Simulation summary

WC gives L12 GaFe$_{3}$ a volume of 11.8 Å³/atom. In the lab, it shows a volume of 12.45 Å³/atom (diffraction).